Computed values

With DFT (PBEsol), we obtain for W2MoCrN4 (space group P-3m1) (remark: doubtful) an elastic modulus C44 of 247.6 GPa, a ν (Hill average) of 0.239, a longitudinal acoustic velocity (polycrystalline average) of 7.538 km s⁻¹, a shear sound speed (polycrystalline) of 4.412 km s⁻¹ and a Debye temperature from elastic constants of 688.1 K.

With GFN1-xTB (tight binding), we obtain for GaAl6P7 (space group R3m) an elastic modulus C44 of 33.61 GPa.

With DFT (PBEsol), we obtain for Pd (space group Fm-3m) an elastic modulus C44 of 75.87 GPa, a ν (Hill average) of 0.380, a longitudinal acoustic velocity (polycrystalline average) of 4.758 km s⁻¹, a shear sound speed (polycrystalline) of 2.094 km s⁻¹ and a Debye temperature from elastic constants of 288.2 K. Experimentally, it has a C44 of 71.7 GPa (at room temperature, on a single crystal), a Poisson's ratio of 0.39 (296 K, annealed), a longitudinal speed of sound of 4540 m/s, or 4.54 km/s (fcc, 293 K), a transverse speed of sound of 1900 m/s (fcc) and a Debye temperature of 274 K (compiled low-temperature limit).

With DFT (r2SCAN), we obtain for HfPtSi (space group F-43m) an elastic modulus C44 of 90.44 GPa.